Rb2AgAu3I8 (C2/c): calculated and measured properties

### Volume
| source | value | notes |
|---|---|---|
| r²SCAN+rVV10 | 36.16 Å³/atom | calculated |
| measured | 36.73 Å³/atom | diffraction |